DFT results

Within PET-OMAD-S (machine-learned potential), Y4GaAu3 (Cm) is found to have a volume of 23.0 Å³/atom.
Within hybrid DFT (HSE06), monoclinic Ti2Co3Ir2Pt (No. 12) is found to have a volume of 12.9 Å³/atom.
monoclinic RuPtO4 (No. 14) was studied in DFT (PBEsol), where its volume equals 10.5 Å³/atom.
tetragonal MnAu5In (No. 123) was studied in MACE-MPA-0 (machine-learned potential), where its volume equals 19.8 Å³/atom.
orthorhombic Pd6Au3In2Sb (No. 71) was studied in PET-MAD-S 1.6 (machine-learned potential), where its volume equals 16.9 Å³/atom.
Within MACE-MPA-0 (machine-learned potential), monoclinic Mn2Fe4PdPtCo4 (No. 12) is found to have a volume of 12.7 Å³/atom.
Within OFR2, cubic NbCoSi (No. 216) is found to have a volume of 14.5 Å³/atom.
MgGdAg (P-62m) was studied in DFT (r2SCAN) (remark: not the ground state; doubtful: it relaxed to a cell whose proportions differ from the given one's by over 8%), where its volume equals 23.9 Å³/atom.
orthorhombic Fe4Co3NiPt4 (No. 44) was studied in DFT (PBEsol), where its volume equals 12.5 Å³/atom.
As measured, WB (I41/amd) has a volume of 10.27 Å³/atom (diffraction). MoB-type WB was studied in SevenNet-0 (machine-learned potential), where its volume equals 10.6 Å³/atom.
Within DFT (r2SCAN), monoclinic HfZrSi4C6 (No. 8) is found to have a volume of 12.1 Å³/atom.
monoclinic Y2In4O9 (No. 8) was studied in DFT (PBEsol), where its volume equals 12.7 Å³/atom.
Within DFT (r2SCAN), InAlPSb (Cm) is found to have a volume of 27.2 Å³/atom.
tetragonal Zr4TiZn (No. 123) was studied in MACE-MPA-0 (machine-learned potential) (remark: doubtful: it relaxed to a cell whose proportions differ from the given one's by over 8%), where its volume equals 20.8 Å³/atom.
hexagonal Ti2PdN (No. 194) was studied in DFT (PBEsol), where its volume equals 12.4 Å³/atom.
Within PET-MAD-S 1.6 (machine-learned potential), tetragonal AgSn5Sb4 (No. 139) is found to have a volume of 27.8 Å³/atom.
Within DFT (r2SCAN), monoclinic FrCsAu6Se4 (No. 12) is found to have a volume of 31.9 Å³/atom.
Within DFT (PBEsol), monoclinic Ti4MoBi (No. 12) is found to have a volume of 17.3 Å³/atom.
tetragonal Fe2GeSi (No. 123) was studied in DFT (PBEsol), where its volume equals 10.9 Å³/atom.
Within DFT (r2SCAN), trigonal SrFeOsO6 (No. 149) (remark: doubtful: the cell isn't fully relaxed) is found to have a volume of 13.3 Å³/atom.
Within PET-OMat-S (machine-learned potential), orthorhombic Pd4Au5 (No. 71) is found to have a volume of 16.7 Å³/atom.
tetragonal Ca8SnPbO10 (No. 75) was studied in SevenNet-0 (machine-learned potential), where its volume equals 14.9 Å³/atom.
Within rigid-ion Morse (force field), monoclinic BaSr3Mg2Si4O14 (No. 8) is found to have a volume of 14.8 Å³/atom.
Within DFT (r2SCAN), Ga2SbAs (Cm) is found to have a volume of 25.7 Å³/atom.